With revPBE, we obtain for theta-Al13Fe4 a V/N of 15 Å^3/atom.
In the lab, CeRh3 (Pm-3m) shows a volume of 16.28 Å³/atom (diffraction). Calculations on CeRh3 [Pm-3m] with B3LYP yield a V/N of 17 Å^3/atom.
In experiments on SrCd2Sb2 (P-3m1), the volume is 30.04 Å³/atom (diffraction). With BEEF-vdW, we obtain for SrCd2Sb2 [P-3m1] a V/N of 32 Å^3/atom.
Calculations on EuVO4 [I41/amd] with DFT (PBE) yield a V/N of 14 Å^3/atom.
In experiments on As4S3 (Pnma), the volume is 26.08 Å³/atom (diffraction). Calculations on dimorphite (As4S3) [Pnma] with DFT (r2SCAN) yield a V/N of 29 Å^3/atom.
With r²SCAN0, we obtain for hexagonal Pd2Ge [P-62m] a V/N of 15 Å^3/atom.
Measurements on CdSe (P63mc) find a volume of 28.05 Å³/atom (diffraction). With RPBE, we obtain for wurtzite CdSe [P63mc] a V/N of 31 Å^3/atom.
In experiments on Rb3Sb2Br9 (P-3m1), the volume is 37.89 Å³/atom (diffraction). With revPBE, we obtain for Rb3Sb2Br9 [P-3m1] a V/N of 44 Å^3/atom.
Measurements on ZnYCsSe3 (Cmcm) find a volume of 29.82 Å³/atom (153 K, diffraction). Calculations on ZnYCsSe3 [Cmcm] with SCAN yield a V/N of 30 Å^3/atom.
Measurements on NaBO2 (R-3c) find a volume of 11.08 Å³/atom (diffraction). With vdW-DF2, we obtain for NaBO2 [R-3c] a V/N of 11 Å^3/atom.
Experimentally, Fe2BaSe3 (Pnma) has a volume of 24.50 Å³/atom (5 K, diffraction). Calculations on Fe2BaSe3 [Pnma] with HSEsol yield a V/N of 25 Å^3/atom.
Experimentally, GaTlSe2 (C2/c) has a volume of 28.00 Å³/atom (diffraction). With HSEsol, we obtain for monoclinic GaTlSe2 [C2/c] a V/N of 28 Å^3/atom.